Computed values

Formula, Space group, System, Method, V/N [Å3/atom], observed
As3 Ga2 In2 Sb1, "Cm, monoclinic", under biaxial strain of -1.5% in the (001) plane, PET-OMAD-S (machine-learned potential), 26, -
Al1 In1 N4 Sc2, "I-4m2, tetragonal", -, DFT (PBE), 11, -
C1 Ge1 Se1 Sn1, "R3m, rhombohedral", at a pressure of 2 GPa, PET-OMat-S (machine-learned potential), 19, -
Co2 Fe1, "C2/m, monoclinic", -0.75% uniaxial deformation along [001], MEAM (force field), 11, -
Ga1 In2 N5 Sc2, "R3m, rhombohedral", under biaxial strain of +0.75% in the (0001) plane, BLYP, 13, -
Mo2 N3 V1, "P-6m2, hexagonal", under biaxial strain of +0.8% in the (11-20) plane, DFT (PBEsol), 9, -
Ta5NbC6, Cmmm, -, DFT (PBE), 11, -
Co2HfSi2, I4/mmm, -1.6% biaxial strain in the (001) plane, DFT (PBE), 13, -
Pb4SSeTe2, R3m, +3% biaxial strain in the (0001) plane, DFT-LDA, 30, -
AlInGa6P2As6, Cm, -, GFN1-xTB (tight binding), 23, -
Na8InHg3Pb4, P-6m2, -1.5% biaxial strain in the (0001) plane, DFT (PBE), 30, -
N5 Ti3 Zr2, "C2/m, monoclinic", at a pressure of 1.5 GPa, DFT (r2SCAN), 11, -
Mo1 Nb1 S2 Se2, "P3m1, trigonal", -, rev-vdW-DF2, 20, -
C1 Ge2 Sn3, "I-4m2, tetragonal", +1.5% uniaxial deformation along [110], PET-OMAD-S (machine-learned potential), 24, -
Cd4 Se3 Te3 Zn2, "Cm, monoclinic", -, PET-OMAD-S+D3(BJ) (machine-learned potential), 28, -
Mg1 O6 Sn2 Zn1, "R3, rhombohedral", at a pressure of 2 GPa, rigid-ion Morse (force field), 11, -
S4 Se4 Sn3 Ti1, "C2/m, monoclinic", -2.4% uniaxial deformation along [001], DFT (PBEsol), 24, -
In4 Ni3 Pt1, "R3, rhombohedral", -, DFT (PBE), 17, -
ZB indium arsenide, -, -, revPBE, 30, volume 27.79 Å³/atom (diffraction)
Al1 In3 P2 Sb2, "R3m, rhombohedral", -1% uniaxial deformation along [11-20], DFT (PBE), 30, -
Co1 Ni1 Pt1 Ru1, "Pmm2, orthorhombic", -, PET-OMat-S (machine-learned potential), 13, -
Ge2 Na1 Zn2, "I4/mmm, tetragonal", -1% uniaxial deformation along [001], PBE+D3(BJ), 19, -
Au1 In1 Sb2, "P3m1, trigonal", -, DFT (PBEsol), 31, -
cubic lead zirconate, "Pm-3m, cubic", -, SevenNet-l3i5 (machine-learned potential), 15, "PbZrO3 (Pbam): volume 14.27 Å³/atom (100 K, diffraction)"
SbInSe2Te, R3m, -, PET-OMAD-S+D3(BJ) (machine-learned potential), 26, -
L10 FeNi, -, -, DFT (r2SCAN), 11, volume 11.49 Å³/atom (diffraction)
LiAgIn2Se4, I-4, -, MACE-MPA-0+D3(BJ) (machine-learned potential), 27, -
Hg4 S1 Se3, "P3m1, trigonal", under biaxial strain of +2.4% in the (0001) plane, Stillinger-Weber (force field), 28, -
Co1 Fe7, "Cmmm, orthorhombic", -, DFT (PBE), 11, -
NiP3, Im-3, -, DFT (PBE), 15, volume 14.92 Å³/atom (diffraction)
CdCl2-type cobalt chloride, "R-3m, rhombohedral", -, DFT-LDA, 18, volume 21.09 Å³/atom (diffraction)
Ge1 O8 Sn3, "C2/m, monoclinic", -4.5% uniaxial deformation along [100], rigid-ion Morse (force field), 11, -